Computed values

| formula | space group | case | experiment | functional | remark | computed bandgap [eV] |
|---|---|---|---|---|---|---|
| CdSnO2 | P4mm, No. 99 | - | - | PBE | - | 0.6 |
| AgLiTaNbO6 | R3 | on the lattice of NaLiTaNbO6 | - | HSE06@PBE | - | 4.0 |
| AuAlSe2 | Pmn21 | +1.2% uniaxial strain along [100] | - | PBE0@PBE | doubtful: the k-points may have missed a band edge, or a crossing of bands | 1.7 |
| Ba2HfMnO6 | P4/mmm, No. 123 | - | - | AM05 | not the ground state | 0.0 |
| CoFe | Cmmm, No. 65 | +0.5% axial strain in the [001] direction | unstrained CoFe (phase not stated): band gap = 0 eV (metallic, no gap) | vdW-DF | - | 0.0 |
| SnTiC2 | R-3m | -3.6% biaxial strain in the (0001) plane | - | PBEsol | - | 0.0 |
| TiO2 | Fd-3m | -0.8% uniaxial strain along [001] | unstrained TiO2 (phase not stated): band gap = 3.0 eV (bulk) | GW (G0W0@PBE) | - | 5.4 |
| ZrGa2-type TiAl2 | - | at the lattice parameters of MoAl2 | - | AM05 | - | 0.0 |
| ordered W0.5Mo0.5SSe | P3m1, No. 156 | +2% axial strain in the [11-20] direction | W0.5Mo0.5SSe (alloy, P63/mmc): optical gap = 1.74 eV (nanostructure, UV-Vis absorbance) | GW (G0W0@PBEsol) | - | 1.1 |
| NbMoTe4 | P-6m2, No. 187 | ε_biax = +1.2% in the (0001) plane | - | PBE | - | 0.0 |
| HfTe2 | P-3m1, No. 164 | at 2 GPa | - | r²SCAN+rVV10 | - | 0.0 |
| ScGaAlN3 | I4mm, No. 107 | at the lattice parameters of ScInAlN3 | - | PBEsol | - | 0.9 |
| ordered Rb3Ga0.5Al0.5O3 | Cm, No. 8 | ε_biax = -3.6% in the (001) plane | - | HSE06@PBE | - | 4.1 |
| zinc-blende GaN | - | - | band gap = 3.3 eV (zincblende, 0 K) | PBE | - | 1.5 |
| Ta2O5 | Cmmm, No. 65 | - | Ta2O5 (orthorhombic): band gap = 4.1 eV | HSE06@PBE | - | 4.0 |
| ordered Mg0.5Zn0.5GeO3 | R3, No. 146 | - | - | LDA | - | 3.2 |
| Hf2GeNbO8 | Pmm2, No. 25 | - | - | PBE+U | - | 0.0 |
| GeBi4Te7 | P-3m1 | - | band gap = 0.22 eV (0 K) | HSE06@PBE | - | 0.7 |
| CoMnAs2 | Pmn2_1, No. 31 | at 8 GPa | - | LDA | - | 0.0 |
| SnS2 | - | sheet | - | HSEsol | - | 2.3 |
| ordered In0.25Ga0.75Se0.75S0.25 | P3m1, No. 156 | - | - | HSE06@PBE | - | 1.4 |
| Al2AsSb | P-4m2 | on the lattice of Al2PSb | - | r2SCAN | - | 1.0 |
| Ba2GaTaO6 | P4/mmm, No. 123 | ε_biax = +2.4% in the (100) plane | - | HSE06@PBE | - | 3.2 |
| PbHg3SeTe3 | P4/mmm, No. 123 | at 6 GPa | - | PBE | - | 0.0 |